| Formula | Symmetry | System | Functional | Result | experiment |
|---|---|---|---|---|---|
| Nb₅B₃C | Amm2, orthorhombic | - | DFT-r2SCAN | heat of formation -0.66 eV atom⁻¹ | - |
| NaBi(CO₃)₂ | R3̄, rhombohedral | - | DFT-r2SCAN | volume per atom 12.4 Å^3/atom | - |
| Ag₂HgI₄ | P4̄2m, tetragonal | - | DFT-HSE06 | calculated E_g^dir 2.03 eV | Ag2HgI4 (I-4): band gap = 2.45 eV (nanostructure, diffuse reflectance) |
| Zr₃Cu₃Sb₄ | I4̄3d, cubic | - | DFT-r2SCAN | current spin polarization (I_maj − I_min)/(I_maj + I_min) 4 %; minimum plasma frequency over all directions 2.16 eV; maximum plasma frequency over all directions 2.16 eV; resistivity–mean free path product 25.5 10⁻¹⁶ Ω m²; best-axis ρλ product 25.5 10⁻¹⁶ Ω m²; resistivity–mean free path product along the least favorable axis 25.5 10⁻¹⁶ Ω m² | - |
| Ag₂SeO₃ | P31m, trigonal | - | DFT-r2SCAN | conduction-band density of states effective mass 1.40 m_e; smallest principal value of the conduction-band effective mass tensor 0.46 m_e; electron effective mass in the heaviest direction 4.30 m_e; splitting between the lowest and next conduction bands at the conduction band minimum 3.18 eV; r2SCAN DOS effective mass of holes 6.95 m_e; lowest hole effective mass in any crystal direction 0.89 m_e | - |
| Mg₂PdCd | Fm3̄m, cubic | - | r2SCAN, from the optical spectrum | plasma frequency of the conduction electrons 8.05 eV | - |
| Rb3TlF4 | Pm-3m | - | DFT-r2SCAN | average electron effective mass 0.74 m_e | - |
| Li₂PdO₃ | C2/m, monoclinic | - | DFT-r2SCAN | frequency of the highest optical mode at q = 0 neglecting LO–TO splitting 587 cm^-1; lowest optical phonon frequency 186 cm^-1; RMS phonon frequency 399 cm^-1 | - |
| Sr₃Ca₂SnS₆ | P1, triclinic | - | DFT-r2SCAN | heat of formation -2.10 eV atom⁻¹ | - |
| Fe₃GaN | R3̄m, rhombohedral | - | DFT-r2SCAN | mass per unit volume 7.49 g/cm^3; energy above the lowest-energy combination of other phases 175 meV/atom; atomisation energy per atom 4.41 eV atom⁻¹; DOS at the Fermi level 0.19 per eV per atom | - |
| Rb₂LiVO₄ | Cc, monoclinic | - | r2SCAN, static, by perturbation theory | powder d_eff in the static limit 2.50 pm/V; maximum static nonlinear optical coefficient d over all directions for parallel polarisations 3.80 pm/V | - |
| Sr₅Cd₂Se₇ | C2/m, monoclinic | temperature: 300 | Boltzmann equation in r2SCAN+rVV10 | BTE-calculated mean phonon thermal conductivity κ_ph at 300 K using the r²SCAN functional 1.11 W/(m K) | - |
| Ba₄HgZnAs₄ | I222, orthorhombic | temperature: 300 | Boltzmann equation in r2SCAN+rVV10 | direction-averaged lattice thermal conductivity κ_L at 300 K from dispersion-corrected r2SCAN 0.74 W/(m K) | - |
| CaTiN₂ | P4/nmm, tetragonal | - | DFT-r2SCAN | mass per unit volume 3.58 g/cm^3; energy above the lowest-energy combination of other phases -91 meV/atom; atomisation energy per atom 5.72 eV atom⁻¹ | - |
| NiAs-type ScTe | - | - | DFT-r2SCAN | mass per unit volume 5.58 g/cm^3; energy above the lowest-energy combination of other phases -12 meV/atom; atomisation energy per atom 4.49 eV atom⁻¹; DOS at the Fermi level 0.69 per eV per atom | density = 5.65 g/cm³ (hexagonal, 298 K) |
| Li₃Pd₄Pb | I4/mmm, tetragonal | - | DFT-r2SCAN | heat of formation -0.44 eV atom⁻¹ | - |
| Li₅TiN₃ | Imm2, orthorhombic | - | DFT-HSE06 | calculated E_g^dir 4.51 eV | - |
| RbZnAlP₂ | Pnma, orthorhombic | - | DFT-r2SCAN | magnetic moment 0.00 μ_B/atom | - |
| ZnGaSiN3 | Cc | - | DFT-HSE06 | heat of formation -0.76 eV atom⁻¹ | - |
| Cs₂NaAsO₄ | P2₁/m, monoclinic | - | DFT-r2SCAN | volume per atom 19.3 Å^3/atom | volume = 19.27 Å³/atom (diffraction) |
| TaI₂OF₅ | Cm, monoclinic | - | rev-vdW-DF2 | volume per atom 22.0 Å^3/atom | - |
| K₂MoSe₄ | P2₁/m, monoclinic | - | r2SCAN+rVV10 | calculated energy band gap 1.19 eV | - |
| TiMoH3 | P4/nmm | element: H | r2SCAN, harmonic | lowest Γ-point optical phonon frequency (r2SCAN, negative if imaginary) 129 cm^-1; frequency of the top phonon branch at Γ at the r2SCAN level, ignoring LO-TO splitting 1354 cm^-1; ω_min at cell-doubling q-points (r2SCAN, negative if imaginary) 50 cm^-1; largest imaginary phonon frequency (r2SCAN, given as negative, 0 if none) 0 cm^-1; highest phonon frequency calculated with r2SCAN 1397 cm^-1; average phonon frequency (r2SCAN) 832 cm^-1 | - |
| KNbWO₆ | P2, monoclinic | - | DFT-r2SCAN | mass per unit volume 5.61 g/cm^3; energy above the lowest-energy combination of other phases -9 meV/atom; atomisation energy per atom 6.19 eV atom⁻¹ | - |